With r2SCAN with the coupling to phonons, we obtain for orthorhombic TiAl9 (#65) (spin-orbit: if heavy) a r2SCAN electronic specific heat coefficient γ, including any spin-orbit correction of 13.10 mJ/(mol K²).
With DFT (r2SCAN), we obtain for half-Heusler NbIrGe a magnetic moment of 0.0 μB/atom.
With r2SCAN+rVV10, we obtain for tetragonal LiZr2RhIrCuSn2 (#115) a G-modulus of 55 GPa and a Young's modulus of 149 GPa.
With Boltzmann equation in r2SCAN, we obtain for rhombohedral AlMo(BO3)2 (#148) (temperature: 300) (remark: without scattering by spins) a Tr(κL)/3 (r2SCAN, T = 300 K) of 31.4 W/(m·K), a smallest eigenvalue of the κL tensor at 300 K (r2SCAN-BTE) of 25.86 W/(m·K) and a lattice thermal conductivity anisotropy ratio κ_max/κ_min at 300 K (BTE, r2SCAN) of 1.32.
With r2SCAN+rVV10, we obtain for triclinic Tl2GeS4 (#2) a magnetic moment of 0.0 μB/atom.
Calculations on monoclinic PbBi2Te4 (#15) with r2SCAN+rVV10 yield a density of 7.43 g/cm^3, a ΔE vs. competing phases of 16 meV/atom and a cohesive energy Ec of 2.92 eV/atom. As measured, PbBi2Te4 (trigonal, R-3m) has a density of 7.93 g/cm³ (X-ray density).
With hybrid DFT (HSE06), we obtain for monoclinic Ba3CaMg5Bi6 (#8) a calculated E_gap of 0.4 eV.
Calculations on the (211) surface of zinc-blende BP (F-43m) with DFT (r2SCAN) (remark: may be polar) yield a surface formation energy of 2.5 J/m^2.
Calculations on orthorhombic ThIrSb (#62) with DFT (r2SCAN) yield a cell volume per atom of 23 A^3/atom.
Calculations on Sr4Be2GeSi3O14 (Cm) with DFT (r2SCAN) yield a density of 4.08 g/cm^3, a ΔE vs. competing phases of 3 meV/atom and a cohesive energy Ec of 6.08 eV/atom.
With r2SCAN+rVV10, we obtain for trigonal Pt3B8S14 (#147) a bulk modulus B0 of 49 GPa.
Calculations on triclinic magnesium wolframate (#2) with r2SCAN+U (remark: without LO-TO splitting) yield an ω_max(Γ) of 969 cm^-1. As measured, MgWO4 (P2/c) has a highest zone-centre phonon of 917 cm⁻¹ (Raman spectroscopy).